CsRhSe2 (11-20) (P-3m1, #164), t_film = 11.6 Å by rev-vdW-DF2 -> electron affinity 2.82 eV
Ba3Sr3ZrO8 (C2/m) by SevenNet-l3i5 (machine-learned potential) -> cell volume per atom 19.8 Å3/atom
CsCdTlCl6 (P312) by DFT (PBEsol) -> G_VRH 5.41 GPa, Hill-averaged Young's modulus 14.51 GPa, stiffness matrix element C11 28.70 GPa, stiffness matrix element C12 15.77 GPa, stiffness matrix element C13 10.72 GPa
GaZnZr4 (101) (P4/mcc, #124), t_film = 8.2 Å by DFT (PBEsol) -> surface energy σ 1.80 J m-2
O2Ru (P42/mnm, #136), Cd substituting for Ru, with 25% cadmium by DFT (PBEsol) (remark: doubtful: the average over energy may be far from the value at the Fermi level itself, and can even change the other way) -> electronic DOS in a window of about ±0.4 eV centered on the Fermi energy 0.620 states/eV per atom
Ta2NbCN2 (P3m1), W substituting for Nb, 1 in 4 by DFT (r2SCAN) -> electronic DOS in a window of about ±0.4 eV centered on the Fermi energy 0.363 states/eV per atom
AuIr2Zn4 (Cmmm, #65), Cd substituting for Zn (11-fold site), site fraction 1/16 by vdW-DF2 (remark: doubtful: it includes the strain energy of another functional's geometry) -> ΔE_sub 0.60 eV
Pd12W (Im-3, #204) by DFT (PBEsol) -> cell volume per atom 15.1 Å3/atom
RhRuTe4 (P21/c, #14) by r²SCAN+rVV10 -> electronic DOS in a window of about ±0.4 eV centered on the Fermi energy 0.507 states/eV per atom
Cr5Mo4 (110) (I4/mmm, #139), t_film = 18.9 Å by DFT (PBEsol) -> E_vac − EF 4.73 eV
AlB2P3 (P3m1), Ge substituting for P (site 4 of 6), 1 in 18 by DFT (r2SCAN) -> ΔE_sub 2.06 eV
Co2Ge5Ni2Si3 (Cm, #8), neutral Ge antisite on the Si site (site 2 of 3), 36-atom supercell by DFT (r2SCAN) -> mean outward displacement of first-shell atoms from the defect site 0.026 Å, largest host-atom relaxation distance 0.102 Å
Al2Mo7Nb5Pt2 (Pm, #6), neutral Mo antisite on the Al site (next to 7 Mo and 5 Nb), 32 atoms per supercell, pure elements as reference by r²SCAN+SOC (remark: doubtful: it includes the strain energy of another functional's geometry) -> defect formation enthalpy ΔHf 1.00 eV
Ge2I6Mg (C2/m, #12) by r²SCAN+rVV10 -> avg. interlayer spacing 6.921 Å
AgAl12Cu3 (Fmmm, #69), Li substituting for Cu (next to 4 Ag and 8 Al), site fraction 1/6 by r²SCAN+rVV10 -> ΔE_sub -0.12 eV
pyrite-type O2Pb, Zn substituting for Pb, with 25% zinc by optB88-vdW+U -> total spin magnetic moment of the cell 2.016 Bohr magnetons, largest single-site spin moment (m_max) 0.285 Bohr magnetons
MoRu2, (0001) film, about 13 Å thick, with Co for the outermost Ru by hybrid DFT (HSE06) -> net magnetic moment μ 0.64 μB/atom
rhombohedral perovskite AlO3Pr by DFT (PBEsol) -> cell volume per atom 10.5 Å3/atom [experimental value: volume 10.78 Å³/atom (diffraction)]
Cr2Ta2C3 (P-1), W substituting for Ta, 1 in 10 by r²SCAN+SOC (remark: doubtful: it includes the strain energy of another functional's geometry) -> ΔE_sub 1.69 eV
Ag2Cu5 (I4/mmm, #139) by EAM (force field) -> cell volume per atom 13.3 Å3/atom
CuRh3 (100) (I4/mmm, #139), t_film = 7.5 Å by DFT (PBEsol) -> E_vac − EF 5.13 eV
YURh4B4C2 (Cmmm) by PET-OMat-S (machine-learned potential) -> cell volume per atom 12.3 Å3/atom
Cu4Zn3 (R-3, #148), Ga substituting for Zn, site fraction 1/12 by HISS -> electronic DOS in a window of about ±0.4 eV centered on the Fermi energy 0.206 states/eV per atom
MnFeNi6 (P4/mmm), Co substituting for Ni (site 5 of 5), 8.33% Co by MS1 -> electronic DOS in a window of about ±0.4 eV centered on the Fermi energy 0.507 states/eV per atom, electron spin polarization in an energy window around EF -24.46 %, total spin magnetic moment of the cell 22.13 Bohr magnetons, largest single-site spin moment (m_max) 3.533 Bohr magnetons